First-principles data

Compound & Space group & Case & Functional & Result & measured \\
\hline
TiAg5Hg & P4/mmm & - & DFT (r2SCAN) & theoretical band gap 0.00 eV & - \\
Ti4Cu8In3Al & Pm-3m & - & DFT (r2SCAN) & modulus of rigidity (G) 57 GPa; E 150 GPa & - \\
terbium orthovanadate & I4₁/a & no spin & DFT (r2SCAN) & E_f -3.29 eV per atom & - \\
Sc₂WCoOs₄B₂ & P4/mbm & - & DFT (PBEsol) & E_f -0.47 eV per atom & - \\
pyrochlore Lu₂V₂O₇ & - & - & DFT (r2SCAN) & theoretical band gap 0.00 eV & - \\
V₂RuAg & I4/mmm & - & DFT (r2SCAN) & atomic volume 14.3 Å³ per atom & - \\
BeNiHfS4 & R-3m & - & r2SCAN+rVV10 & crystal density 4.78 g/cm3; decomposition energy ΔEd (compound minus competing phases) 80 meV per atom; cohesive energy of the solid 5.16 eV per atom; total density of states (TDOS) at EF 0.22 per eV per atom & - \\
chalcopyrite LiInS2 & I-42d & (101) surface & r2SCAN+rVV10 & specific surface energy 0.70 J/m2 & - \\
MnZnGa & P4/nmm & - & DFT (r2SCAN) & net spin moment 0.00 μ_B/atom & - \\
Fe23O32 & Cm & - & r2SCAN+U & largest atomic magnetic moment 3.94 Bohr magnetons; magnetic polarization J 0.77 T; energy of the lowest non-ferromagnetic order relative to the ferromagnetic state -187 meV per magnetic atom & - \\
tristrontium diarsenate & R-3m & - & DFT (r2SCAN) & net spin moment 0.00 μ_B/atom & - \\
ZrTa₂C₂ & R-3m & - & DFT (r2SCAN) & crystal density 11.73 g/cm3; decomposition energy ΔEd (compound minus competing phases) 18 meV per atom; cohesive energy of the solid 8.17 eV per atom; total density of states (TDOS) at EF 0.22 per eV per atom & - \\
dicerium trioxide & P-3m1 & - & r2SCAN+U & crystal density 6.87 g/cm3; decomposition energy ΔEd (compound minus competing phases) 24 meV per atom & density = 6.86 g/cm³ (hexagonal, 298 K) \\
MnFe2B2 & Cmmm & (010) surface & DFT (r2SCAN) & specific surface energy 2.28 J/m2 & - \\
layered hexagonal aluminium nitride & P6₃/mmc & - & DFT (r2SCAN) & K0 225 GPa & AlN (P63mc): bulk modulus = 211 GPa \\
Ta₂Te₅ & P2₁/m & - & r2SCAN+rVV10 & crystal density 8.65 g/cm3; decomposition energy ΔEd (compound minus competing phases) 45 meV per atom; cohesive energy of the solid 4.51 eV per atom; total density of states (TDOS) at EF 0.51 per eV per atom & - \\